| compound | space group | case | functional | remark | result | measured |
|---|---|---|---|---|---|---|
| Rb5AgO2Te | P4/mmm | Pb substituting for Ag, 1 in 4 | PBEsol | - | M<sub>tot</sub> per cell 1 Bohr magnetons; largest atomic spin magnetic moment 0.064 Bohr magnetons | - |
| Al4GaN3As2 | P1 | - | PET-MAD-S 1.6 (machine-learned potential) | - | polycrystalline longitudinal sound velocity 7.422 km/s; aggregate shear-wave velocity V<sub>S</sub> 4.235 km/s; Debye temperature Θ<sub>D</sub> from the average sound velocity 574.5 K | - |
| Mo<sub>3</sub>S<sub>4</sub>Te<sub>4</sub>W | P-6m2, #187 | neutral point defect S<sub>Te</sub> (site 2 of 2), supercell of 48 atoms | BEEF-vdW | - | computed energy gap between occupied and unoccupied states 0.000 eV | - |
| epsilon-VPO5 | Cc | - | r²SCAN | - | length of lattice vector a 7.229 Å; length of lattice vector b 6.944 Å; c 7.233 Å | a = 7.266, b = 6.893, c = 7.265 Å (epsilon, monoclinic, powder, X-ray diffraction, on the paper's own axes) |
| La<sub>2</sub>N<sub>8</sub>Na<sub>4</sub>ReTc | C2, #5 | - | PET-OMat-S (machine-learned potential) | doubtful: the cell and its end members may not have kept one structure | enthalpy of mixing ΔH<sub>mix</sub> from the I-4 end members Na<sub>2</sub>LaReN<sub>4</sub> and Na<sub>2</sub>LaTcN<sub>4</sub> 0.095 meV/atom | - |
| Ga<sub>3</sub>NiRh<sub>2</sub> (110) surface | P4/mmm, #123 | 8.5 Å thin film | SG4 | doubtful: it includes the strain energy of another functional's geometry | specific surface energy 1.4 J/m2 | - |
| CNS<sub>2</sub>Y<sub>4</sub> | P-3m1, #164 | neutral point defect C<sub>S</sub>, supercell of 32 atoms | PBEsol | - | density of states within about 0.4 eV of the Fermi energy 0.205 states/eV per atom | - |
| Ge<sub>8</sub>Hf<sub>2</sub>Pd<sub>4</sub>TiZr | I4mm, #107 | - | SevenNet-0 (machine-learned potential) | - | formation energy from the elements -0.6 eV per atom | - |
| AsLiSr (010) surface | Pnma, #62 | 6.7 Å thin film | PBEsol | - | specific surface energy 0.8 J/m2 | - |
| AgF<sub>6</sub>Na<sub>2</sub>Tl | R3, #146 | neutral point defect Tl<sub>Ag</sub>, supercell of 40 atoms | GW (G0W0 from r2SCAN) | - | computed widest band gap in the vicinity of the Fermi level 4.737 eV; computed energy gap between occupied and unoccupied states 4.737 eV | - |
| CuFe<sub>2</sub>Ni<sub>3</sub> | P4/mmm, #123 | - | PBEsol+SOC | - | density of states within about 0.2 eV of the Fermi energy 0.746 states/eV per atom; largest atomic spin magnetic moment 2.589 Bohr magnetons; maximum absolute m<sub>orb</sub> over all atomic sites 0.049 Bohr magnetons | - |
| As<sub>3</sub>Ga<sub>3</sub>InSb | P3m1, #156 | point defect Si<sub>Ga</sub> (next to 1 As and 3 Sb), sublattice concentration 1/12 | HSE06 | doubtful: it includes the strain energy of another functional's geometry | substitution energy E<sub>sub</sub> 1.4 eV | - |
| CoNi<sub>5</sub>S<sub>8</sub> | F-43m, #216 | point defect Se<sub>S</sub> (next to 4 Ni), with 12.5% selenium | r2SCAN+rVV10 | - | density of states within about 0.4 eV of the Fermi energy 0.541 states/eV per atom | - |
| AsIn<sub>6</sub>N<sub>5</sub> | P31m, #157 | neutral point defect V<sub>In</sub> (site 3 of 3), 36-atom host supercell, chemical potentials taken from the elemental phases | HSE06 | doubtful: it includes the strain energy of another functional's geometry | defect formation enthalpy ΔH<sub>f</sub> 3.9 eV | - |
| NZnZr<sub>2</sub> | R-3m, #166 | point defect Hf<sub>Zr</sub>, sublattice concentration 1/14 | AM05 | doubtful: it includes the strain energy of another functional's geometry | substitution energy E<sub>sub</sub> 0.0 eV | - |
| B<sub>4</sub>TaV (11-20) surface | P6/mmm, #191 | 7.6 Å thin film | r²SCAN | - | specific surface energy 2.8 J/m2 | - |
| Br<sub>3</sub>KSn (100) surface | Cmcm, #63 | 6.4 Å thin film | HSE06 | - | computed minimum direct band gap 1.890 eV | - |
| MgZr4N5 | I4/m | neutral N vacancy (next to 2 Mg and 4 Zr), 30-atom cell, from the pure elements | MS0 | doubtful: it includes the strain energy of another functional's geometry | defect formation enthalpy ΔH<sub>f</sub> 3.7 eV | - |
| Cd<sub>2</sub>Th | P6/mmm, #191 | point defect In<sub>Cd</sub>, with 16.7% indium | HSE06 | - | density of states within about 0.4 eV of the Fermi energy 0.619 states/eV per atom | - |
| CdCl<sub>6</sub>CsSc (11-20) surface | P312, #149 | 10.0 Å thin film | MS-PBEl | doubtful: it includes the strain energy of another functional's geometry | specific surface energy 0.1 J/m2 | - |
| HfK<sub>2</sub>O<sub>6</sub>Ta | Fm-3m, #225 | point defect Cs<sub>K</sub>, sublattice concentration 1/8 | r²SCAN | - | substitution energy E<sub>sub</sub> 1.2 eV | - |
| Br<sub>2</sub>CaClK (110) surface | Cmcm, #63 | 12.1 Å thin film | SevenNet-0 (machine-learned potential) | - | specific surface energy 0.2 J/m2 | - |
| CdKO<sub>2</sub>Rb (110) surface | I4mm, #107 | 5.6 Å thin film | SOGGA | doubtful: it includes the strain energy of another functional's geometry | specific surface energy 0.2 J/m2 | - |
| CaGa<sub>4</sub>Sr | F-43m, #216 | point defect Na<sub>Sr</sub>, with 25% sodium | v2-sregTM | - | density of states within about 0.4 eV of the Fermi energy 0.451 states/eV per atom | - |